Simulation summary

| crystal | symmetry | case | lab value | functional | result |
|---|---|---|---|---|---|
| AlO₆ScY₂ | C2/m | - | - | HSE06 | lattice constant a 9.324 Å; lattice constant b 5.382 Å; lattice constant c 5.374 Å |
| SSe₃TaW | P6̄m2 | point defect Nb_{Ta}, 1 in 6 | - | r2SCAN+rVV10 | lattice constant a 3.345 Å; lattice constant c 25.72 Å; mean distance from the doped site to its 6 nearest neighbours 2.530 Å; change in volume per atom 0.015 % |
| BBe₂FO₃ | R3̄c | point defect N_{O}, 1 in 18 | - | HSE06 | lattice constant a 4.444 Å; lattice constant c 25.07 Å; mean distance from the doped site to its nearest neighbour 1.443 Å; change in volume per atom 0.700 % |
| AlO₄W | Cmmm | - | - | r2SCAN | lattice constant a 6.335 Å; lattice constant b 6.639 Å; lattice constant c 2.824 Å |
| Ge₂MgO₅ | C2/c | - | - | HSE06 | lattice constant a 7.178 Å; lattice constant b 8.162 Å; lattice constant c 6.967 Å; density 4.627 g/cm³; mean distance to the nearest neighbour 1.793 Å; β of the conventional cell 118.6 ° |
| F₆K₂Mn | Fm3̄m | point defect Sr_{K}, 1 in 8 | - | r2SCAN | lattice constant a 8.065 Å; mean distance from the doped site to its 12 nearest neighbours 2.718 Å; change in volume per atom -1.924 % |
| Nb3Mo3SnGe | R3 | Sb substituting for Sn, 1 in 4 | - | r2SCAN | lattice constant a 7.226 Å; lattice constant c 8.868 Å; mean distance from the doped site to its 12 nearest neighbours 2.866 Å; change in volume per atom -0.103 % |
| Ge₄Si₄Ti₃W | P2 | point defect Ta_{Ti} (next to 6 Ge, 4 Si, 2 Ti and 2 W), 1 in 6 | - | r2SCAN | lattice constant a 6.040 Å; lattice constant b 4.837 Å; lattice constant c 6.052 Å; mean distance from the doped site to its 14 nearest neighbours 2.893 Å; change in volume per atom 0.414 % |
| Pt₂Si | P31m | point defect Cr_{Si} (9-fold site), 1 in 9 | - | PBEsol | lattice constant a 6.594 Å; lattice constant c 3.456 Å; mean distance from the doped site to its 9 nearest neighbours 2.565 Å; change in volume per atom 0.622 % |
| Sn4Ge4SSe7 | Pm | - | - | r2SCAN+rVV10 | lattice constant a 4.555 Å; lattice constant b 7.875 Å; lattice constant c 11.21 Å |
| Co₉Si₂Y | I4₁/amd | point defect As_{Si}, 1 in 4 | - | r2SCAN | lattice constant a 9.611 Å; lattice constant c 6.400 Å; mean distance from the doped site to its 10 nearest neighbours 2.445 Å; change in volume per atom 0.897 % |
| Bi₂NiTi₄ | I4/mcm | - | a = 10.554 Å (X-ray diffraction) | r2SCAN | lattice constant a 10.63 Å; lattice constant c 4.778 Å; density 8.217 g/cm³; mean distance to the nearest neighbour 2.635 Å; shortest distance between two atoms 2.389 Å |
| AuAg12Sn3 | Amm2 | - | - | r2SCAN | lattice constant a 4.814 Å; lattice constant b 11.96 Å; lattice constant c 10.24 Å |
| PbSe2 | I4/mcm | C substituting for Se, 6.25% C | - | r2SCAN | lattice constant a 6.423 Å; lattice constant c 7.760 Å; mean distance from the doped site to its nearest neighbour 1.847 Å; change in volume per atom -2.235 % |
| Ge2BiInTe5 | P3m1 | Zn substituting for In, 1 in 4 | - | r2SCAN+rVV10 | lattice constant a 4.220 Å; lattice constant c 17.59 Å; mean distance from the doped site to its 6 nearest neighbours 3.048 Å; change in volume per atom -0.208 % |
| AlCuRh₂ | Fm3̄m | point defect Pt_{Cu}, 1 in 8 | - | r2SCAN | lattice constant a 5.944 Å; mean distance from the doped site to its 8 nearest neighbours 2.606 Å; change in volume per atom 1.323 % |